## HgPbS2 [No. 115]
r2SCAN results
remark: without LO-TO splitting
ω_max(Γ): 251 cm-1

## CrFeCoGa [F-43m], on the lattice of CrFeCoSi
r2SCAN results
remark: doubtful: the cells may be in different spin or electronic states, so their differences needn't come from the stated change
N(E) within ~0.2 eV of EF: 0.671 states/eV per atom
avg. Fermi velocity vF: 2.858 10⁵ m/s
spin polarization near the Fermi level: -48.07 %
highest spin magnetic moment among all atomic sites: 2.820 μB

## Co3Si [No. 221], (111) biaxial strain, ε = +0.75%
HISS results
volume: 11.7 Å^3/atom

## TaTiN2 [No. 150]
HSEsol+SOC results
theoretical band-gap energy: 0.00 eV

## GeSn9 [No. 160]
PBEsol results
N(E) within ~0.2 eV of EF: 0.084 states/eV per atom

## InGa3N4 [No. 160]
PBEsol results
lowest zone-centre optic mode frequency (negative when imaginary): 73.92 cm-1

## BaCa2LaIr [P4/mmm]
optB88-vdW results
volume: 36.3 Å^3/atom

## TiNbO4 [No. 119], -1% strain applied along the [001] axis
r2SCAN results
lowest zone-centre optic mode frequency (negative when imaginary): 95.92 cm-1

## AuAl3P4 [No. 156]
PBEsol results
compression modulus: 89 GPa

## SrCO3 [No. 160]
MS-PBEl results
reciprocal of the direction-averaged inverse hole effective mass: 2.029 m_e

## WRuCo2 [No. 123]
PET-OMat-S (machine-learned potential) results
lowest zone-centre optic mode frequency (negative when imaginary): 124.4 cm-1

## Ir3In [No. 221]
PET-MAD-S 1.6 (machine-learned potential) results
VRH shear modulus G: 80.93 GPa
Hill Young's modulus EH: 217.4 GPa
elastic modulus C11: 294.2 GPa
elastic modulus C12: 200.0 GPa
elastic modulus C44: 116.3 GPa
Poisson's ratio (Hill): 0.343

## Rb2CrF4 [No. 139]
HSE06 results
remark: doubtful
theoretical band-gap energy: 1.84 eV

## NiAlGe [No. 216], +2.4% strain along [110], no Poisson relaxation
PBEsol results
lowest zone-centre optic mode frequency (negative when imaginary): 196.2 cm-1

## W2Al [No. 194]
AM05 results
theoretical band-gap energy: 0.00 eV

## MgNbRuIr [No. 216]
LDA results
lowest zone-centre optic mode frequency (negative when imaginary): 187.7 cm-1

## YCuOSe [P4/nmm], at 2.5 GPa
PBEsol results
theoretical lowest direct bandgap: 1.443 eV
expt.: YCuOSe (tetragonal, P4/nmm) at ambient pressure: optical gap 2.58 eV (powder, direct, diffuse reflection)

## RhPS [No. 198]
PBEsol results
volume: 14.7 Å^3/atom

## TiAl [No. 51]
TPSS results
ΔHf: -0.38 eV atom⁻¹
expt.: TiAl (P4/mmm): formation enthalpy -75 kJ/mol

## Sc3CuIn3Si2 [No. 189]
HSE06 results
theoretical band-gap energy: 0.00 eV

## LuTaO4 [P2/c], +0.8% uniaxial strain along [010]
HSE06+BSE results
remark: doubtful
binding energy Eb of the lowest-energy direct exciton: 1.089 eV
energy of the first bright exciton: 5.192 eV
real part of the complex refractive index at 589 nm with excitonic effects: 2.179

## cubic ReO3, +1.5% strain applied along the [111] axis
r2SCAN results
phonon-limited in-plane resistivity ρab at room temperature: 6.218 μΩ·cm
c-axis electron-phonon resistivity at room temperature: 5.927 μΩ·cm
total EPC strength λ: 0.235
electronic mean free path at room temperature: 22.39 nm
expt.: unstrained ReO3 (Pm-3m): resistivity 9.2 μΩ cm (295 K), resistivity 10 μΩ cm (300 K)

## rock salt TiN [No. 225], (111) biaxial strain, ε = +1.2%
MACE-MPA-0 (machine-learned potential) results
volume: 9.7 Å^3/atom
expt.: unstrained TiN (Fm-3m): volume 9.51 Å³/atom (diffraction)

## In2SnSTe2 [No. 156], keeping the In2GeSTe2 lattice
HSE06 results
lowest zone-centre optic mode frequency (negative when imaginary): 41.32 cm-1

## Be2CdHgS4 [No. 82]
HSE06 results
theoretical lowest direct bandgap: 2.904 eV

## Nb2MoS5Se [No. 8]
SCAN+rVV10 results
ΔHf: -1.12 eV atom⁻¹

## FrRbCuAgTe2 [No. 12]
PBEsol results
isotropic aggregate VP: 2.920 km s⁻¹
polycrystalline transverse sound velocity: 1.658 km s⁻¹
Debye temperature (elastic): 170.3 K

## RhCu3 [P-6m2]
MACE-MPA-0 (machine-learned potential) results
lowest zone-centre optic mode frequency (negative when imaginary): 75.83 cm-1

## Zr3PtS4Se2Te2 [No. 1]
PET-OMat-S+D3(BJ) (machine-learned potential) results
volume: 23.3 Å^3/atom

## Hf4Mo [No. 166]
MACE-MPA-0 (machine-learned potential) results
volume: 20.9 Å^3/atom

## Ca4Zn4Si3Ge [Imm2]
r2SCAN results
N(E) within ~0.4 eV of EF: 0.237 states/eV per atom
frequency of the highest optical mode at Γ in the computed cell: 334.9 cm-1
energy of mixing ΔE_mix (reference states: CaZnSi and CaZnGe, both in space group P63/mmc): 0.239 meV per atom

## BaCuSi [No. 194]
r2SCAN results
ΔHf: -0.31 eV atom⁻¹